trigonal Eu1 Mn2 P2 [P-3m1], lattice parameters set to EuMn2As2 values by HSE06 -> magnetic moment 3.40 μB/atom
tetragonal Cu2 Mn1 Se4 Si1 [I-42m], biaxially strained by +1.6% in the (001) plane by HSE06 -> magnetic moment 0.62 μB/atom
MgLaMn2Al [I-4m2] by PBEsol+SOC -> magnetic moment 0.42 μB/atom
monoclinic Mg2 Mn2 S3 Te1 [Pm] by HSEsol -> magnetic moment 0.00 μB/atom
tetragonal Ag1 Er2 Pd1 [P4/mmm] by GGA-PBEsol -> magnetic moment 1.23 μB/atom
tetragonal Fe1 Ni1 Pt2 [P4/mmm], -2.25% [001] uniaxial strain by GGA-PBEsol -> magnetic moment 1.17 μB/atom
Sc4Mn5RuSn2 [C2/m] by GGA-PBEsol -> magnetic moment 0.76 μB/atom
monoclinic Mn1 Se4 V1 [P2/m] by vdW-DF-cx -> magnetic moment 0.68 μB/atom
rhombohedral Ce1 Cl6 Cs1 Li2 [R-3] by PBE0 -> magnetic moment 0.10 μB/atom
Mn2RhB2 [Cmmm], +1.5% shear strain between [010] and [001] by GGA-PBEsol -> magnetic moment 0.76 μB/atom
orthorhombic Co3 Nb2 Ni3 [C222] by HSE06 -> magnetic moment 0.39 μB/atom
cubic Al1 Fe3 [Fm-3m] by r²SCAN -> magnetic moment 1.86 μB/atom [measured: saturation moment per atom = 1.3 μB]
trigonal C3 Cr1 Si1 Ta1 [P3m1], lattice parameters set to TaMoSiC3 values by TM -> magnetic moment 0.33 μB/atom
tetragonal Eu1 Ge3 Ni1 [I4mm] by SCAN+rVV10 -> magnetic moment 1.36 μB/atom [measured: saturation moment per atom = 1.4 μB (BaNiSn3-type tetragonal, single crystal, in a saturating field, 1.8 K, single-crystal magnetisation)]
Mg2NiAu [Fm-3m], on the lattice of Mg2NiCu by LDA -> magnetic moment 0.00 μB/atom
hexagonal Ge1 Nd2 Ni2 Si1 [P-6m2] by HSE06 -> magnetic moment 1.25 μB/atom
trigonal Mn2 Sb2 Sr1 [P-3m1], biaxially strained by +1% in the (0001) plane by HSE06 (remark: not the ground state; doubtful: it relaxed to a cell whose proportions differ from the given one's by over 8%) -> magnetic moment 2.00 μB/atom
V6AlGa [Pm-3], on the lattice of V6AlSn by WC -> magnetic moment 0.34 μB/atom
tetragonal Ce1 O1 Sb1 Ta1 [P4/nmm] by GGA-PBEsol -> magnetic moment 0.16 μB/atom
tetragonal Pd3 Rh1 [I4/mmm] by optB88-vdW -> magnetic moment 0.00 μB/atom
orthorhombic Ag1 Ti1 [Pmma], biaxially strained by +1.2% in the (010) plane by HSE03 -> magnetic moment 0.74 μB/atom
trigonal Pt2 Se4 Te2 Ti1 [P-3m1] by HSE06 -> magnetic moment 0.02 μB/atom
triclinic Al1 In1 O8 Os2 [P-1] by HSE06 -> magnetic moment 0.17 μB/atom
orthorhombic Co1 O6 Pt3 [Cmmm], at 8 GPa by GGA-PBEsol (remark: not the ground state) -> magnetic moment 0.30 μB/atom
FeTe [P63/mmc] by r²SCAN+SOC -> magnetic moment 1.40 μB/atom
rhombohedral Fe2 Ga1 Ni2 [R-3m], lattice parameters set to Fe2Ni2Al values by GGA-PBEsol -> magnetic moment 1.13 μB/atom
rhombohedral Cs1 F6 Os1 [R-3m], +1.2% [1-100]/[11-20] shear strain by r²SCAN+D3(BJ) -> magnetic moment 0.38 μB/atom
TiMoPt6 [P4/mmm] by vdW-DF-cx -> magnetic moment 0.22 μB/atom
tetragonal Fe2 Gd1 Si2 [I4/mmm], lattice parameters set to LaFe2Si2 values by GGA-PBEsol -> magnetic moment 1.39 μB/atom
orthorhombic Mn5 Si1 [Cmmm] by optB88-vdW -> magnetic moment 0.50 μB/atom
tetragonal Cr1 Cu2 N1 Sc1 [P4/mmm] by GAM (remark: doubtful: a reported test of magnetic order or of stability may not show what is said of it) -> magnetic moment 0.59 μB/atom
monoclinic Mn6 Mo2 Pt3 W1 [C2/m] by SOGGA11 -> magnetic moment 0.39 μB/atom